Simulation summary

We ran DFT-PBEsol on Ag2SiS3 (#9) (-3% uniaxial strain along [010]) (remark: without LO-TO splitting) and found that its ω_max(Γ) is 565 cm^-1.
We ran non-SCC DFTB (tight binding) on BN (boron nitride) (#216) (+3.6% uniaxial strain along [001], other dimensions held) (remark: without LO-TO splitting) and found that its ω_max(Γ) is 828 cm^-1. Experiment gives unstrained BN (zinc blende, F-43m) a highest zone-centre phonon of 1055 cm⁻¹ (UV Raman).
When Hf2ZrTiO8 (#35) (+2.4% biaxial strain in the (001) plane) is calculated with DFT (r2SCAN) (remark: without LO-TO splitting), the ω_max(Γ) is 758 cm^-1.
When InGa4P2Sb3 (#160) (on the lattice of InGa4P2As3) is calculated with DFT-PBEsol (remark: without LO-TO splitting), the ω_max(Γ) is 408 cm^-1.